Calculated properties

Within DFT-r2SCAN, Na2AgF4 in P2_1/c, No. 14 (remark: the magnetic order is undecided) is found to have a largest atomic magnetic moment of 0.57 μB, a μ_0M_s of 0.00 T and an energy advantage of parallel spin alignment over the best alternative arrangement of 0.0 meV per magnetic atom.

Rb8LaFe in Cmcm was studied in DFT-r2SCAN, where its ΔE_f equals 0.11 eV atom⁻¹.

BaCo2(PO4)2·H2O in C2 was studied in DFT-r2SCAN, where its mean atomic volume equals 11.7 Å^3/atom.

Within DFT-r2SCAN, ZnAlO(PO4) in C2/m is found to have a K_0 of 94 GPa.

Measurements on YMgCo4 (F-43m) find an ordered moment of 1 μB (for Co, spontaneous magnetization per Co atom). YMgCo4 in F-43m, No. 216 was studied in DFT-PBE, where its largest atomic magnetic moment equals 1.39 μB, its μ_0M_s equals 0.65 T, its absolute spin polarisation at the Fermi level equals 82 % and its energy advantage of parallel spin alignment over the best alternative arrangement equals 47 meV per magnetic atom.

Within DFT-PBE, ZrRh in Pm-3m is found to have a K_0 of 166 GPa.

MgAg3Ga2 in P-3m1, No. 164 was studied in DFT-PBE, where its K_0 equals 68 GPa.

YbPt in Cmcm, No. 63 was studied in DFT-r2SCAN, where its net magnetic moment μ equals 0.00 Bohr magnetons per atom.

Ru8B7P in C2 was studied in DFT-r2SCAN, where its net magnetic moment μ equals 0.00 Bohr magnetons per atom.

CsAuCd in Imm2, No. 44 was studied in r2SCANh, where its crystal density equals 7.41 g/cm³.

Within DFT-r2SCAN, Zr3Cu4Si4 in Immm, No. 71 is found to have a ΔE_f of -0.62 eV atom⁻¹.

Within r2SCAN+rVV10, CsRhMo2Te6 in P-1, No. 2 is found to have a mean atomic volume of 33.4 Å^3/atom.

SrAgH3 in Pm-3m, No. 221 was studied in DFT-r2SCAN, where its ΔE_f equals -0.28 eV atom⁻¹.

NiV4S8 in P-1 was studied in DFT-r2SCAN, where its ΔE_f equals -1.03 eV atom⁻¹.

Within r2SCAN+rVV10, Rb2AgCoCl6 in Fm-3m, No. 225 is found to have a ΔE_f of -1.47 eV atom⁻¹.

Lu2BiS3Cl3 in Pmmn, No. 59 was studied in DFT-HSE06, where its calculated E_g (direct) equals 2.78 eV.

In experiments on KMnO4 (Pnma), the volume is 16.20 Å³/atom (diffraction). Within DFT-r2SCAN, KMnO4 in I4_1/a, No. 88 is found to have a mean atomic volume of 15.8 Å^3/atom.

LaEuO2I2 in P4mm, No. 99 was studied in DFT-r2SCAN, where its ΔE_f equals -2.77 eV atom⁻¹.

In the lab, Ti2Pd (I4/mmm) shows a volume of 16.00 Å³/atom (diffraction). Within DFT-PBE, MoSi2-type Ti2Pd in I4/mmm, No. 139 is found to have a mean atomic volume of 16.2 Å^3/atom.

Cr2F9 in P1, No. 1 (element: Li) was studied in r2SCAN+U, where its mean binding energy of lithium atoms occupying interstitial voids equals 6.32 eV atom⁻¹, its average Li intercalation voltage equals 6.32 V, its relative volume change on filling with lithium equals 4.7 %, its lithium uptake in atoms per formula unit equals 1 and its energy above competing phases after full Li insertion equals 12 meV atom⁻¹.

Within LDA against the same mixture, NbCoAs in Pnma, No. 62 (compare: mixture) is found to have an energy above the competing phase assemblage in the local-density approximation of -125 meV atom⁻¹.

LiMnTe2 in Pc, No. 7 was studied in DFT-r2SCAN, where its largest atomic magnetic moment equals 4.20 μB, its μ_0M_s equals 0.00 T, its absolute spin polarisation at the Fermi level equals 0.0 % and its energy advantage of parallel spin alignment over the best alternative arrangement equals -12 meV per magnetic atom.

Ca2Ni3F12 in R-3, No. 148 was studied in r2SCAN+U (remark: the magnetic order is undecided), where its net magnetic moment μ equals 0.24 Bohr magnetons per atom.

Within r2SCAN+rVV10, MnFeSe2 in Pna2_1, No. 33 is found to have a crystal density of 4.78 g/cm³, an E_hull (compound itself excluded from the hull) of 84 meV atom⁻¹ and an E_coh per atom of 4.02 eV atom⁻¹.

Within r2SCAN+rVV10, Sc3TcPt2Sb3 in Imm2, No. 44 is found to have a ΔE_f of -0.92 eV atom⁻¹.

Within DFT-HSE06, LaSbSe in Pnma is found to have a calculated band gap E_g of 0.00 eV.

La2MgSn2 in P4/mbm was studied in DFT-PBE, where its mean atomic volume equals 30.4 Å^3/atom.

Cr2NF3 in Imm2, No. 44 was studied in r2SCAN+U, where its crystal density equals 3.85 g/cm³, its E_hull (compound itself excluded from the hull) equals 369 meV atom⁻¹ and its density of states at the Fermi level equals 0.26 per eV per atom.

As measured, TiV2O5 (C2/c) has a density of 4.536 g/cm³ (berdesinskiite, from X-ray cell). berdesinskiite (TiV2O5) was studied in DFT-PBE, where its crystal density equals 4.53 g/cm³, its E_hull (compound itself excluded from the hull) equals 38 meV atom⁻¹, its E_coh per atom equals 6.49 eV atom⁻¹ and its density of states at the Fermi level equals 0.50 per eV per atom.

Within r2SCAN+U, MnFe2TiO6 in R3 is found to have a ΔE_f of -2.24 eV atom⁻¹.

Within DFT-HSE06, Na2LiSb in F-43m, No. 216 is found to have a calculated band gap E_g of 1.26 eV.

When TlSe (tetragonal, I4/mcm) is measured, the density is 8.15 g/cm³. Within r2SCAN+rVV10, TlSe in P6_3/mmc, No. 194 is found to have a crystal density of 8.79 g/cm³, an E_coh per atom of 2.86 eV atom⁻¹ and a density of states at the Fermi level of 0.397 per eV per atom.